| formula | space group | case | theory | result | observed |
|---|---|---|---|---|---|
| WO2 | - | sheet | DFT-PBE | average in-plane Young's modulus of the sheet 239.9 N/m | - |
| tetragonal ZrO₂ | - | under uniaxial strain of -2.4% in the [001] direction | DFT-PBEsol | mean strain normal to the load axis 0.283 % | - |
| cubic SrTiO₃ | - | +1% equibiaxial strain in (001) | PET-OMAD-S (machine-learned potential) | volume per atom 11.9 Å³/atom | unstrained SrTiO3 (Pm-3m): volume = 11.85 Å³/atom (diffraction) |
| ordered W₀.₅Mo₀.₅N | P-3m1 | - | DFT-PBEsol | D(E) averaged from about 0.2 eV below to about 0.2 eV above EF 0.431 states/eV per atom; mean magnitude of the group velocity on the Fermi surface 7.474 10⁵ m/s; GH 251.0 GPa; aggregate Young's modulus Y (VRH) 621.8 GPa; second-order elastic constant C11 650.0 GPa; second-order elastic constant C12 242.1 GPa | - |